| Crystal | Symmetry | System | Method | Result | experiment |
|---|---|---|---|---|---|
| NaInSe2 | R-3m | constrained to the NaInS2 lattice | PBEsol | average nearest-neighbor distance 2.719 angstrom; average nearest-neighbor distance at the 6-coordinate Se site 2.752 angstrom | - |
| K3Ba | Fm-3m | - | PET-OMAD-S (machine-learned potential) | ΔHf 0.1 eV per atom | - |
| Ti | Im-3m | - | r2SCAN | density of states N(E) averaged over approximately EF ± 0.2 eV 2.219 states/eV per atom; average band velocity magnitude at EF 3.013 10⁵ m/s; free-carrier plasma energy averaged over all directions 5.963 eV; ρ0λ averaged over transport directions 4.801 10⁻¹⁶ Ω m²; energy relative to hcp 138.0 meV/atom | Ti (P63/mmc): plasma energy 2.52 eV (Drude fit by eye to infrared optical constants) |
| willemite-II Si3N4 | I-43d | - | PET-OMat-S (machine-learned potential) | ΔHf -1.1 eV per atom | Si3N4 (β, P63): formation enthalpy -852 kJ/mol |